| formula | space group | case | functional | remark | top zone-centre optical mode [1/cm] | experiment |
|---|---|---|---|---|---|---|
| rhombohedral RbHS (rubidium hydrogen sulfide) | No. 160 | at 3 GPa | PBEsol | without LO-TO splitting | 2584 | - |
| Nb2CSb MAX phase | P63/mmc | - | HISS | without LO-TO splitting | 627 | - |
| monoclinic ordered Cs0.4Li0.6I | No. 12 | at 6 GPa | r2SCAN | without LO-TO splitting | 401 | - |
| LN-type zinc metastannate | - | - | r2SCAN | without LO-TO splitting | 701 | - |
| orthorhombic MoP (molybdenum phosphide) | No. 63 | - | SevenNet-l3i5 (machine-learned potential) | without LO-TO splitting | 367 | MoP (P-6m2): highest zone-centre phonon 409 cm⁻¹ (single crystal, Raman at room temperature) |
| CaCdSi | F-43m | - | r2SCAN | without LO-TO splitting | 282 | - |
| cubic GaRh7 | No. 225 | - | PBEsol | without LO-TO splitting | 271 | - |
| Sr4ZnCdBi4 | Cm | - | PBEsol | without LO-TO splitting | 149 | - |
| hexagonal Al3CuNiPdY3 | No. 174 | - | PBEsol | without LO-TO splitting | 298 | - |
| trigonal ordered ZrS1.5Se0.5 | No. 164 | - | r²SCAN+D3(BJ) | without LO-TO splitting | 324 | - |
| rhombohedral BaSiF6 (barium silicofluoride) | No. 166 | - | r2SCAN | without LO-TO splitting | 716 | - |
| zinc blende beryllium telluride | - | +1.5% shear strain between [110] and [001] | PBEsol | without LO-TO splitting | 477 | BeTe (F-43m): highest zone-centre phonon 461 cm⁻¹ (film, Raman scattering) |